{"formula": "InBNAs", "sg": "R3m, #160", "xc": "OFR2", "volume [Å³/atom]": 14.9}
{"formula": "Ca₂RuZnO₆", "sg": "I4/m, #87", "xc": "r2SCAN", "volume [Å³/atom]": 11.4}
{"formula": "Al₃GaPAsSb₂", "sg": "Amm2, #38", "xc": "r2SCAN", "volume [Å³/atom]": 25.3}
{"formula": "TiCu₂Al", "sg": "P4/mmm, #123", "xc": "vdW-DF3-opt1", "volume [Å³/atom]": 13.5, "lab value": "TiCu2Al (Fm-3m): volume = 13.66 Å³/atom (diffraction)"}
{"formula": "Mo₂S₂SeTe", "sg": "P3m1, #156", "xc": "LDA", "volume [Å³/atom]": 19.1}
{"formula": "Sr₆Te₅Se", "sg": "C2/m, #12", "xc": "HSE06", "volume [Å³/atom]": 36.4}
{"formula": "Ca₃BBiO₃", "sg": "P6₃/mmc, #194", "xc": "r2SCAN+D4", "volume [Å³/atom]": 18.4}
{"formula": "Ti₄Cu₃Hg", "sg": "I4/mmm, #139", "xc": "MACE-MPA-0 (machine-learned potential)", "volume [Å³/atom]": 15.6}
{"formula": "In₂SSe₂", "sg": "Imm2, #44", "xc": "r2SCAN+D4", "volume [Å³/atom]": 28.3}
{"formula": "Ba₃SnTi₂O₉", "sg": "P3̄m1, #164", "xc": "PBEsol", "volume [Å³/atom]": 13.0}
{"formula": "MgZn₄S₃Se₂", "sg": "R3m, #160", "xc": "r2SCAN", "volume [Å³/atom]": 21.4}
{"formula": "LuScZnIn", "sg": "I4/mmm, #139", "case": "(110)-plane biaxial strain: +1.5%", "xc": "r2SCAN", "volume [Å³/atom]": 21.7}
{"formula": "Pd₂AuZn₃", "sg": "P4/mmm, #123", "case": "at 10 GPa", "xc": "AM05", "volume [Å³/atom]": 13.4}
{"formula": "orthorhombic lanthanum tantalate", "case": "+1% strain applied along the [010] axis", "xc": "SevenNet-0 (machine-learned potential)", "volume [Å³/atom]": 14.2, "lab value": "unstrained LaTaO4 (Cmc21): volume = 13.72 Å³/atom (diffraction)"}
{"formula": "HfTiSi", "sg": "P4/nmm, #129", "case": "+2.4% strain applied along the [110] axis", "xc": "PBEsol", "volume [Å³/atom]": 17.0}
{"formula": "Cd₃HgSSe₃", "sg": "Amm2, #38", "xc": "HSE06", "volume [Å³/atom]": 28.2}
{"formula": "cubic copper(I) nitride", "case": "(110)-plane biaxial strain: +0.8%", "xc": "PBEsol+U", "volume [Å³/atom]": 13.9, "lab value": "unstrained Cu3N (Pm-3m): volume = 13.87 Å³/atom (diffraction)"}
{"formula": "In₂GaAl₂As₅", "sg": "I4̄m2, #119", "xc": "PBEsol", "volume [Å³/atom]": 24.8}
{"formula": "CaMg₂Al₂", "sg": "I4/mmm, #139", "xc": "LDA", "volume [Å³/atom]": 22.8}
{"formula": "SrMgAuAg", "sg": "R3m", "xc": "HSEsol", "volume [Å³/atom]": 25.1}
{"formula": "KF2", "sg": "R-3m", "xc": "optPBE-vdW", "volume [Å³/atom]": 21.3}
{"formula": "LaRu₂Si₂N", "sg": "I4/mmm, #139", "case": "-3% strain applied along the [110] axis", "xc": "PBEsol", "volume [Å³/atom]": 15.6}
{"formula": "CsInBr2", "sg": "C2/c", "xc": "PET-OMat-S (machine-learned potential)", "remark": "doubtful: it relaxed to a cell whose proportions differ from the given one's by over 8%", "volume [Å³/atom]": 46.1}
{"formula": "GaAl5P6", "sg": "P-4m2", "xc": "PBEsol", "volume [Å³/atom]": 20.4}
{"formula": "InAl₃Sb₄", "sg": "Cm, #8", "xc": "r2SCAN", "volume [Å³/atom]": 30.8}
{"formula": "CaB₂SiS₆", "sg": "P1, #1", "xc": "PBEsol", "volume [Å³/atom]": 17.7}
{"formula": "CdHgZn₂S₄", "sg": "P4̄2m, #111", "xc": "PET-MAD-S 1.6 (machine-learned potential)", "volume [Å³/atom]": 22.5}
{"formula": "InAl₃P₂Sb₂", "sg": "Cm, #8", "xc": "r2SCAN", "volume [Å³/atom]": 25.9}
{"formula": "MgZn₃S₄", "sg": "Amm2, #38", "xc": "optB88-vdW", "volume [Å³/atom]": 21.7}
{"formula": "Ba₂CN₂BrI", "sg": "Cm, #8", "case": "at 6 GPa", "xc": "r2SCAN", "volume [Å³/atom]": 24.7}
{"formula": "In₄AlN₂Sb₃", "sg": "R3m, #160", "xc": "PET-OMat-S (machine-learned potential)", "volume [Å³/atom]": 26.0}
{"formula": "In₂NAs", "sg": "P4̄m2, #115", "case": "(001)-plane biaxial strain: -2.4%", "xc": "PBEsol", "volume [Å³/atom]": 20.7}